Calculated properties

crystal  symmetry  case  measured  theory  result
Cd2WC2  Imm2  -  -  DFT-PBEsol  density 7.821 g cm⁻³; average distance from each atom to its closest neighbor 2.153 Å; unit-cell edge length a 3.053 Å; cell parameter along the b axis 8.326 Å; c lattice constant 7.227 Å; ⟨d_NN⟩ (W site, 4-fold coordination) 2.069 Å
Fe6Co6PtNi  P4mm  +0.5% biaxial strain in the (100) plane  -  DFT-PBE  density of states within about 0.4 eV of the Fermi energy 0.853 states/eV per atom; spin polarization near the Fermi level -59.79 %; largest on-site spin moment 2.807 Bohr magnetons; strain-induced change in total energy 0.370 meV/atom; average in-plane stress (tensile positive) 0.970 GPa
TiSn3Se8  P-3m1  +1% uniaxial strain along [1-100]  -  MACE-MPA-0+D3(BJ) (machine-learned potential)  strain-induced change in total energy 0.656 meV/atom; uniaxial stress (tension positive) 0.843 GPa
Zn4Ta2O9  P-3c1  +2% biaxial strain in the (10-10) plane  -  SevenNet-l3i5+D3(BJ) (machine-learned potential)  V/N 11.4 A^3/atom
Li7TaAs4  C2/c  -  -  DFT-r2SCAN  ⟨d_NN⟩ (Ta site, 4-fold coordination) 2.468 Å
PbMnCl2I2  -  sheet  -  DFT-PBEsol  E_vac − E_CBM 4.06 eV
SnGeO4  F-43m  -  -  HSE06@PBE  theoretical band-gap energy 3.67 eV
tetragonal Pt2Si  -  -  -  DFT-PBE  density of states within about 0.2 eV of the Fermi energy 0.253 states/eV per atom; mean Fermi speed 10.44 10⁵ m/s
Ag4FCl3  P4/mmm  -  -  GFN1-xTB (tight binding)  wavenumber of the lowest-lying optical phonon at the Brillouin zone centre (negative if imaginary) -39.63 cm^-1
BiScO3  Pm-3m  -  BiScO3 (C2): volume = 13.73 Å³/atom (diffraction)  DFT-PBEsol  V/N 13.0 A^3/atom
CsPbCl3  R3m  -0.5% biaxial strain in the (0001) plane  -  AM05  theoretical smallest direct gap 1.885 eV
WSiC2  P3m1  +3% shear strain between [11-20] and [1-100]  -  DFT-PBEsol  density of states within about 0.2 eV of the Fermi energy 0.389 states/eV per atom; strain-induced change in total energy 3.601 meV/atom; shear component of the stress tensor 3.473 GPa
Ca3Ag3PAs2  P-6  +1.2% biaxial strain in the (0001) plane  -  MACE-MPA-0 (machine-learned potential)  strain-induced change in total energy 2.254 meV/atom; average in-plane stress (tensile positive) 1.381 GPa
VZrTiN3  P3m1  +4.5% shear strain between [11-20] and [0001]  -  MACE-MPA-0 (machine-learned potential)  strain-induced change in total energy 8.762 meV/atom; shear component of the stress tensor 6.231 GPa
Fe2Co3PtNi6  Pm  -  -  EAM (force field)  V/N 11.2 A^3/atom
Cu  -  at 7.5 GPa  Cu (Fm-3m) at ambient pressure: volume = 11.81 Å³/atom (diffraction)  PET-MAD-S 1.6 (machine-learned potential)  V/N 10.9 A^3/atom